Formula & Symmetry & Theory & Static relative permittivity & measured \\
\hline
Cs$_2$S$_5$ & P2$_1$2$_1$2$_1$ & r2SCAN and r2SCAN+rVV10 & 6.1 & - \\
PtSeS & P3m1 & r2SCAN and r2SCAN+rVV10 & 20.5 & - \\
AgAu$_2$F$_{12}$ & P$\bar{1}$ & r2SCAN+rVV10 and HSE06 & 4.2 & - \\
inverse spinel Mg$_2$SnO$_4$ & Imma & r2SCAN meta-GGA & 8.1 & Mg2SnO4 (alloy, Fd-3m): static permittivity 7.6 (microwave cavity) \\
Ba$_3$Zr$_2$VO$_9$ & C2/m & r2SCAN+U and HSE06 & 61.7 & - \\
Na6O(SO4)2 & Fm-3m & r2SCAN meta-GGA & 4.9 & - \\
BaMg$_5$Sb$_4$ & P$\bar{3}$m1 & r2SCAN and r2SCAN+rVV10 & 21.0 & - \\
MnGa$_2$WO$_8$ & Cmmm & r2SCAN+U and HSE06 & 49.7 & - \\
CsMo$_2$O$_2$(PO$_4$)(P$_2$O$_7$) & P2/c & r2SCAN+U and HSE06 & 10.2 & - \\
MnRe2O8 & C2/m & r2SCAN+U+rVV10 and HSE06 & 5.8 & - \\
Ga2SbP & P-4m2 & r2SCAN and r2SCAN+rVV10 & 14.2 & - \\
MgAl$_2$Se$_4$ & R$\bar{3}$m & r2SCAN and r2SCAN+rVV10 & 8.2 & - \\
Cs2Hg3S4 & Ibam & r2SCAN and r2SCAN+rVV10 & 15.6 & - \\
Sr$_4$TeS$_3$ & R$\bar{3}$m & r2SCAN and r2SCAN+rVV10 & 10.5 & - \\
BaB$_2$S$_4$ & R$\bar{3}$c & r2SCAN and r2SCAN+rVV10 & 7.9 & - \\
wurtz-stannite Li$_2$CdSiS$_4$ & - & r2SCAN meta-GGA & 7.3 & - \\
LaCuFeO4(O2) & P1 & r2SCAN+U and HSE06 & 11.4 & - \\
AgCrSnS$_4$ & Imma & r2SCAN and PBEsol+U & 14.3 & - \\
Sr$_2$Ru$_3$O$_8$ & C2/m & r2SCAN and HSE06 & 12.4 & - \\
SrAg2V4O12 & P4/nbm & r2SCAN meta-GGA & 8.7 & - \\
tavorite LiV(PO$_4$)F & - & r2SCAN+U and HSE06 & 8.4 & - \\
Ba$_6$Hf$_5$S$_{16}$ & I4/mmm & r2SCAN and r2SCAN+rVV10 & 53.3 & - \\
BaNi(SO$_4$)$_2$ & C2/m & r2SCAN+U and HSE06 & 7.8 & - \\
SrSiAs$_2$ & I$\bar{4}$2d & r2SCAN and r2SCAN+rVV10 & 16.6 & - \\
GeO$_2$ & Ima2 & r2SCAN meta-GGA & 4.1 & GeO2 (phase not stated): static permittivity 7.44 (in the basal plane, 298 K, infrared) \\
Sr$_7$CaPd$_2$O$_{12}$ & R32 & r2SCAN meta-GGA & 13.8 & - \\
AgScTe$_2$ & P$\bar{3}$m1 & r2SCAN and r2SCAN+rVV10 & 25.4 & - \\
K$_2$Cu$_3$Ge$_5$O$_{14}$ & P$\bar{1}$ & r2SCAN and HSE06 & 8.1 & - \\
Sb$_4$Se$_3$S$_3$ & P2$_1$/m & r2SCAN and r2SCAN+rVV10 & 61.8 & - \\
SrTiV$_2$O$_8$ & C2/m & r2SCAN meta-GGA & 21.6 & - \\
BaCuSi$_4$O$_{10}$ & P4/ncc & r2SCAN and HSE06 & 6.4 & - \\
MgSiO$_3$ perovskite & - & r2SCAN meta-GGA & 16.4 & MgSiO3 (phase not stated): static permittivity 6 (ceramic, at 1 MHz) \\